Calculated properties

According to rev-vdW-DF2, α-OSn (P4/nmm) has an average volume per atom of 17.9 Å3/atom. Experimentally, it has a volume of 17.48 Å³/atom (diffraction). According to HSE06@PBE, a nanosheet of SSeSn (in-plane strain: +1%, biaxial) has an ionization potential of 6.68 eV.